Calculated properties

Compound	Symmetry	System	observed	Theory	Remark	Electron affinity χ [eV]
ordered Hg0.6Zn0.4Se0.2Te0.8	Imm2	(010) surface, 8.9 Å slab	-	r2SCAN	-	4.12
zircon-type ScAsO4	I41/amd	(110) surface, 7.1 Å slab	-	HSE06	-	3.79
SnTa2O6	C2/m	(110) surface, 3.5 Å slab	-	HISS+SOC	doubtful: the cell's symmetry or starting geometry may have kept it from a lower structure	3.59
ScSe2	-	sheet	-	r2SCAN+D3(BJ)	-	4.42
HfMgAs2	R3m	(11-20) surface, 3.8 Å slab	-	HSE06	-	4.24
CdI2-type VBr2	P-3m1	2D sheet, 4L	-	HSE06+D3	not the ground state	2.45
double perovskite MnCoY2O6	-	(010) surface, 11.1 Å slab	-	r2SCAN	-	4.49
InP	-	(110) surface, 14.5 Å slab	electron affinity 4.4 eV ((110) face, derived from the photoelectric threshold)	r2SCAN	-	4.03
RhMgRbCl6	P312	(11-20) surface, 12.5 Å slab	-	HSE06	-	5.16
HBiSe2O6	Cc	sheet, 1 layer	-	rVV10	doubtful	2.56
WNiO4	P21/c	(001) surface, 7.5 Å slab	-	HSE06	doubtful: the cell's symmetry or starting geometry may have kept it from a lower structure	4.64
ordered Mg0.25Cd0.25Zn0.5Te	P3m1	(11-20) surface, 8.8 Å slab	-	LDA	-	3.58